With DFT-PBEsol, we obtain for NaCl₂F in No. 123 a volume of 20.0 A^3/atom.
Calculations on Na₂AgCl₃ in No. 71 with PBE0 yield a volume of 22.3 A^3/atom.
Calculations on Rb₂AgTeH in No. 123 with BLYP yield a volume of 33.4 A^3/atom.
Calculations on Lu₂ZrRh in No. 123 with PET-OMat-S (machine-learned potential) yield a volume of 22.5 A^3/atom.
With PET-MAD-S 1.6+D3(BJ) (machine-learned potential), we obtain for FrBe₂BO₃F₂ in No. 155 ((0001) in-plane biaxial strain of -1%) a volume of 13.9 A^3/atom.
Calculations on MgCd4S2Se3 in R3m (-4.5% uniaxial strain along [0001]) with DFT (r2SCAN) yield a volume of 26.4 A^3/atom.
Calculations on In₄AlGaP₂As₄ in No. 8 with hybrid DFT (HSE06) yield a volume of 25.7 A^3/atom.
Calculations on Ga₅Al₃TeSe₇ in No. 156 ((0001) in-plane biaxial strain of -1.5%) with PET-OMat-S+D3(BJ) (machine-learned potential) yield a volume of 24.6 A^3/atom.
With SevenNet-l3i5 (machine-learned potential), we obtain for YTlSe₂ in No. 166 a volume of 29.7 A^3/atom.
Calculations on Mg3Cu3Ge in R-3m with optB86b-vdW yield a volume of 16.7 A^3/atom.
In experiments on unstrained HfO2 (P21/c), the volume is 11.53 Å³/atom (diffraction). With vdW-DF, we obtain for polar orthorhombic hafnium oxide in No. 29 (-3% axial strain in the [010] direction) a volume of 11.5 A^3/atom.
Calculations on CsO₃Br in No. 160 with DFT (r2SCAN) yield a volume of 20.1 A^3/atom.
With mBEEF, we obtain for Zr₃InN in No. 47 a volume of 18.5 A^3/atom.
Calculations on PdNiAgIn₂ in No. 156 (under an applied pressure of 4 GPa) with DFT (LDA) yield a volume of 16.7 A^3/atom.
Calculations on Y3PtAg2 in P4/mmm with BEEF-vdW yield a volume of 23.5 A^3/atom.
Calculations on Sc₂NiAs in No. 38 ((001) in-plane biaxial strain of -1%) with SCAN+rVV10 yield a volume of 17.2 A^3/atom.
With GFN1-xTB (tight binding), we obtain for SnSi₃CGe₃ in No. 6 a volume of 21.0 A^3/atom.
Calculations on Ga2AlN2Sb in Cm with hybrid DFT (HSE06) yield a volume of 15.2 A^3/atom.
Calculations on TiSi2-type RuAl₂ ((100) in-plane biaxial strain of -0.5%) with hybrid DFT (HSE06) yield a volume of 13.5 A^3/atom.
With DFT-PBEsol, we obtain for Sc3AlN4 in C2/m (+0.75% biaxial strain in the (001) plane) a volume of 10.6 A^3/atom.
Calculations on B₆AlP₅As₂ in No. 160 with DFT (r2SCAN) yield a volume of 13.2 A^3/atom.
With r²SCAN+D3(BJ), we obtain for InAlSSe in No. 6 a volume of 25.6 A^3/atom.
Calculations on Hf₄RhAu in No. 123 with r²SCAN+SOC yield a volume of 19.4 A^3/atom.
Calculations on Sc2GaC in R3m with hybrid DFT (HSE06) yield a volume of 17.2 A^3/atom.
With PET-OMat-S (machine-learned potential), we obtain for Mn₅Hg₂S₆Se in No. 44 (remark: not the ground state) a volume of 24.2 A^3/atom.
With MACE-MPA-0 (machine-learned potential), we obtain for ZrZnAg in No. 129 a volume of 18.6 A^3/atom.
Calculations on MgHgS2 in P-4m2 (at 4 GPa) with DFT (LDA) yield a volume of 21.9 A^3/atom.
In experiments on BaCdO2 (Pnma), the volume is 16.86 Å³/atom (diffraction). With DFT (r2SCAN), we obtain for BaCdO₂ in No. 166 a volume of 16.6 A^3/atom.
Calculations on half-Heusler TiPtGe ((110) in-plane biaxial strain of -1.5%) with mBEEF yield a volume of 16.9 A^3/atom.
Calculations on Ti₃S₂Se₄ in No. 156 ((0001) in-plane biaxial strain of +0.5%) with HSE06+D3(BJ) yield a volume of 19.6 A^3/atom.
Calculations on In₂B₂NSb₃ in No. 156 with DFT-PBEsol yield a volume of 20.8 A^3/atom.
When SrPd2 (Fd-3m) is measured, the volume is 19.97 Å³/atom (diffraction). Calculations on cubic Laves phase SrPd₂ with DFT (LDA) yield a volume of 18.9 A^3/atom.